| formula | symmetry | system | method | remark | result | expt. |
|---|---|---|---|---|---|---|
| In3GaC6N12 | R3, No. 146 | - | PBE+D4 | - | electron effective mass 0.87 electron masses | - |
| scandium gallium aluminum oxide (Sc2GaAlO6) | R3, No. 146 | neutral aluminum interstitial (Al_{i}), 40-atom cell | r2SCAN | - | net spin moment of the cell 0.988 μB; largest spin moment on one atom 0.249 μB | - |
| FePt2Ni intermetallic | P4/mmm, No. 123 | gallium dopant on a nickel site (Ga_{Ni}), 1 in 8 | LDA | not the ground state | substitution energy -0.84 eV | - |
| TiW | Pm-3m | neutral W vacancy, 32-atom cell | PBE | - | density of states within about 0.4 eV of the Fermi level 1.466 states/eV per atom | - |
| Ta2NbN3 | P-6 | - | r2SCAN | - | lattice constant a 5.215 Å; lattice constant c 2.915 Å; density 12.02 g/cm³; mean distance to the nearest neighbour 2.081 Å; mean distance from Nb to its 6 nearest neighbours 2.182 Å | - |
| tin molybdenum sulfide (SnMo3S8) | P-6m2, No. 187 | neutral tin antisite on the sulfur site (Sn_{S}) (site 3 of 4), 36-atom cell, from the pure elements | optB88-vdW | doubtful: it includes the strain energy of another functional's geometry | formation energy 3.24 eV | - |
| lead aluminum tantalum oxide (Pb2AlTaO6) | Fm-3m, No. 225 | - | PBE | - | calculated band gap 2.73 eV | - |
| MgCdO2 | P3m1 | - | PBEsol | - | electron effective mass 0.19 electron masses | - |
| CuPt-type In0.5Al0.5P | - | - | HSE06@PBE | - | calculated band gap 2.09 eV | In0.5Al0.5P (zincblende random alloy, F-43m): smallest direct gap = 2.6 eV (film, low-temperature optical absorption) |
| MoGeSi | Cmcm | (001) surface, 11.6 Å film | r2SCAN | - | density of states within about 0.2 eV of the Fermi level 0.488 states/eV per atom | - |
| HfTiGeSi3 | C2 | - | r2SCAN | - | volume 15.5 Å³ per atom | - |
| ordered Sn0.5Si0.5C | P6_3mc, No. 186 | - | PET-OMat-S (machine-learned potential) | - | elastic constant C44 104.5 GPa | - |
| ordered Hf0.5Ti0.5O2 | Pmc2_1, No. 26 | - | PBEsol | - | bulk modulus 46 GPa | Hf0.5Ti0.5O2 (columbite-type (alpha-PbO2), disordered cations, Pbcn): bulk modulus = 147 GPa (ceramic, 300 K, high-pressure x-ray diffraction) |
| Fe2P-type dipalladium silicide | - | - | PBEsol | - | formation energy -0.76 eV per atom | formation enthalpy = -240 kJ/mol (298 K) |
| iron cobalt oxide (Fe2CoO3) | I4/mmm, No. 139 | - | PBE | - | magnetic moment 1.83 μB per atom | - |
| ordered Si0.125Ge0.875 | P-43m, No. 215 | - | PBE | - | volume 23.6 Å³ per atom | - |
| disodium selenate | Fddd, No. 70 | - | PBE | - | lattice constant a 6.194 Å; lattice constant b 10.35 Å; lattice constant c 12.77 Å | a = 6.099, b = 10.163, c = 12.59 Å (diffraction, on the paper's own axes) |
| Au | - | (111) film, about 12 Å thick, with Ag for the outermost Au | PBE | - | work function 4.57 eV | - |
| Zn3CdCl8 | R-3m | - | LDA | doubtful | hole mass (harmonic mean over directions) 1.212 m_e | - |
| theta-aluminum(III) oxide | - | (001) surface, 22.0 Å film | PBE | - | mean distance to the nearest neighbour 1.792 Å; distance between the film's outermost nuclei 20.95 Å; shortest distance between two atoms 1.719 Å | - |
| Ge2Si | P-1, No. 2 | antimony dopant on a germanium site (Sb_{Ge}) (site 3 of 4), 1 in 16 | LAK | - | calculated widest gap near the Fermi level 0.703 eV; calculated gap between filled and empty levels 0.000 eV | - |
| tin zinc oxide (Sn5ZnO6) | Pmm2, No. 25 | isolated sheet, 2 layers | PBE+D3(BJ) | - | cleavage energy 0.48 J/m² | - |
| Nb3S3TeSe2 | - | isolated sheet | LDA | - | formation energy -0.93 eV per atom | - |
| chalcopyrite MgSnAs2 | - | (110) surface, 8.6 Å film | PBEsol | - | ionization energy 5.18 eV | - |
| Ga2NAs | P3m1, No. 156 | (11-20) surface, 9.0 Å film | HSE06 | - | calculated band gap 0.97 eV | - |
| gold phosphide (Au2P3) | C2/m, No. 12 | - | PET-OMat-S (machine-learned potential) | - | volume 19.4 Å³ per atom | volume = 18.77 Å³/atom (diffraction) |
| elemental silicon | - | (001) surface, 8.2 Å film, hydrogen-capped | PBE | - | distance between the film's outermost nuclei other than H 6.776 Å; shortest distance between two atoms other than H 2.353 Å | - |
| lanthanum titanium molybdenum nitride (La2TiMoN4) | P-6m2, No. 187 | - | PBEsol | - | lattice constant a 3.149 Å; lattice constant c 11.70 Å | - |
| TaV4Mo | F-43m | neutral Mo-on-Ta antisite, 24-atom cell, from the pure elements | PET-OMAD-S (machine-learned potential) | - | formation energy 0.39 eV | - |
| yttrium copper germanide (YCu2Ge2) | I4/mmm, No. 139 | (100) surface, 6.0 Å film | PBE | - | density of states within about 0.2 eV of the Fermi level 0.559 states/eV per atom | - |
| Si2COS | Cc, No. 9 | (010) surface, 12.3 Å film | PBEsol | - | mean distance to the nearest neighbour 1.772 Å; distance between the film's outermost nuclei 11.44 Å; shortest distance between two atoms 1.616 Å | - |
| GaBP2 | R3m, No. 160 | (11-20) surface, 7.0 Å film | LDA | - | ionization energy 5.57 eV | - |